We ran PBE on Li2Cr3S6 (space group No. 12) and found that its mean atomic volume is 16.5 Å3/atom.

Experiment gives V2As (phase not stated) a density of 6.39 g/cm³. When V2As (space group Pmmn) is calculated with PBEsol, the calculated density is 7.27 g/cm^3 and the DOS(EF) is 0.77 per eV per atom.

When SrVTcB6 (space group No. 44) is calculated with PBEsol, at 300 K with vibrations, the mean atomic volume at room temperature from the PBEsol functional with lattice vibrations is 10.10 Å3/atom.

In the lab, AgInTe2 (I-42d) shows a cohesive energy of 2.68 eV per atom (mass spectrometry). In the lab, AgInTe2 (chalcopyrite, I-42d) shows a density of 6.12 g/cm³ (X-ray). When AgInTe2 (space group No. 65) is calculated with r2SCAN+rVV10, the calculated density is 5.61 g/cm^3, the formation energy ΔEcp relative to the most competing phases is 60 meV per atom and the crystal binding energy relative to isolated atoms is 2.97 eV/atom.

When Fe2Ga (space group I4/mcm) is calculated with PBE, the magnetic moment is 1.57 μB/atom.

When Bi2Sn2Ge5Te10 (space group No. 160) is calculated with r2SCAN+rVV10, the formation energy per atom is -0.14 eV/atom.

When PuHf2O6 (space group No. 14) is calculated with r2SCAN (remark: the magnetic order is undecided), the max. atomic moment is 3.55 μ_B, the net magnetization is 0.43 T and the energy of the lowest non-ferromagnetic order relative to the ferromagnetic state is 0.0 meV per magnetic atom.

When NaCuS (space group No. 129) is calculated with PBE, the calculated density is 3.84 g/cm^3, the formation energy ΔEcp relative to the most competing phases is 70 meV per atom and the crystal binding energy relative to isolated atoms is 3.18 eV/atom.

We ran r2SCAN on BeB2O3F2 (space group No. 146) and found that its mean atomic volume is 8.3 Å3/atom.

When Cu2NiCrO4 (space group No. 10) is calculated with r2SCAN+U, the rigidity modulus is 53 GPa and the Young's modulus is 143 GPa.

We ran r2SCAN on Os3As2P4 (space group No. 58) and found that its r2SCAN-calculated ε_inf is 16.83.

We ran LDA against the same mixture on kotulskite (PdTe) (space group P63/mmc) (compare: mixture) and found that its ΔE_LDA vs. competing-phase mixture is 4 meV per atom.

Experimentally, CrI2 (Cmc21) has a volume of 33.43 Å³/atom (diffraction). When CrI2 (space group No. 162) is calculated with r2SCAN+rVV10, the mean atomic volume is 31.1 Å3/atom.

We ran r2SCAN+rVV10 on Zr2Te3Cl4 (space group No. 1) and found that its calculated density is 4.25 g/cm^3, its formation energy ΔEcp relative to the most competing phases is 101 meV per atom and its crystal binding energy relative to isolated atoms is 4.22 eV/atom.

We ran HSE06 on NaLi2TaO4 (space group No. 31) and found that its calculated VBM–CBM gap is 6.33 eV.

We ran r2SCAN on Sc2NiIr5B (space group No. 107) and found that its mean atomic volume is 13.9 Å3/atom.

As measured, NaVO3 (Pnma) has a density of 2.92 g/cm³ (β, metamunirite, calculated from unit cell, X-ray). When metamunirite (NaVO3) is calculated with r2SCAN, the calculated density is 2.96 g/cm^3, the formation energy ΔEcp relative to the most competing phases is 10 meV per atom and the crystal binding energy relative to isolated atoms is 5.35 eV/atom.

When CsLaZnTe3 (space group No. 63) is calculated with PBE, the magnetic moment is 0.00 μB/atom.

We ran HSE06 on K2ReN3 (space group No. 63) and found that its calculated VBM–CBM gap is 1.39 eV.

We ran r2SCAN on M-fergusonite DyTaO4 and found that its calculated density is 9.22 g/cm^3 and its formation energy ΔEcp relative to the most competing phases is 5 meV per atom.

We ran r2SCAN on K2Pt (space group P63/mmc) and found that its magnetic moment is 0.00 μB/atom.

We ran r2SCAN+rVV10 on ordered Ba0.8Ca0.2S (space group No. 166) (gap: HSE06, wavelength: 589, thickness: 500) and found that its calculated Kane energy at the minimum direct band gap is 2.36 eV.

We ran r2SCAN on LuPt3B (space group P4mm) and found that its magnetic moment is 0.00 μB/atom.

When HgIn2GeTe4 (space group No. 121) is calculated with r2SCAN+rVV10, the mean atomic volume is 30.2 Å3/atom.

When SrCa2Ti2O7 (space group No. 139) is calculated with r2SCANh, the magnetic moment is 0.00 μB/atom.

When NaSnP (space group No. 186) is calculated with HSEsol, the mean atomic volume is 25.0 Å3/atom.

We ran r2SCAN+U on Cs2V4O9 (space group No. 122) and found that its magnetic moment is 0.00 μB/atom.

When K2FeSe2 (space group Ibam) is calculated with r2SCAN, the max. atomic moment is 3.36 μ_B, the net magnetization is 0.00 T and the energy of the lowest non-ferromagnetic order relative to the ferromagnetic state is -2 meV per magnetic atom.

When (CH4O)2(Br2) (space group No. 14) is calculated with r2SCAN+D4, the calculated minimum vertical gap between the valence and conduction bands is 2.71 eV.

As measured, AlP (F-43m) has a band gap of 2.45 eV (300 K). When AlP (space group No. 61) is calculated with HISS, the calculated HISS band gap is 3.10 eV and the offset of the lowest direct gap above the band gap calculated with HISS is 0.23 eV.

We ran PBEsol+U+V on tavorite-type Fe(SO4)F (space group No. 15) (element: Fe) and found that its average linear-response Hubbard U is 6.82 eV, its linear-response inter-site V averaged over the ligands is 1.59 eV and its d-orbital contribution to the valence band maximum from PBEsol+U+V is 2 %.

When CoOs3Ir6 (space group No. 129) is calculated with r2SCAN, the magnetic moment is 0.24 μB/atom.